First-principles data

compound; symmetry; system; theory; remark; result; lab value
Sn9Si7; No. 8; -; DFT-LDA; -; "shear modulus (Hill average) 39.88 GPa; Young's modulus (Hill average) 98.78 GPa; Poisson's ratio (Hill average) 0.238; Vickers hardness (empirical estimate) 6.022 GPa"; -
zinc-blende aluminum arsenide; No. 216; -; PBE+D3; doubtful: it includes the strain energy of another functional's geometry; energy of formation -0.48 eV/atom; formation enthalpy = -120 kJ/mol (298 K, thermochemical tables)
YSc4N5; C2/m; neutral Sc vacancy (site 1 of 2), 30-atom cell; DFT-LDA; -; largest spin moment on one atom 0.136 μB; -
ZrV2; No. 141; under +2.4% of biaxial strain in the (001) plane; WC; -; density of states within about 0.4 eV of the Fermi level 1.831 states/eV per atom; -
NiIn2; I4/mcm; (101) surface, 8.4 Å film; r2SCAN meta-GGA; doubtful: it includes the strain energy of another functional's geometry; surface energy 0.78 J/m2; -
BiSeI (bismuth selenoiodide); No. 62; Te_{I}, 1 in 8; HSE06@PBE; -; "calculated widest gap near the Fermi level 0.978 eV; calculated gap between filled and empty levels 0.685 eV; net spin moment of the cell 1 μB; largest spin moment on one atom 0.291 μB"; undoped BiSeI (Pnma): optical gap = 1.28 eV (optical absorption)
4Hb-TaSe2; P63/mmc; sheet, 2 layers; PBE+D3(BJ); -; "mean distance to the nearest neighbour 2.596 Å; height between the outermost atoms 9.490 Å; mean spacing of the layers 6.138 Å"; -
L11 NiCu; R-3m; (11-20) surface, 4.9 Å film; optB88-vdW; -; work function 4.42 eV; -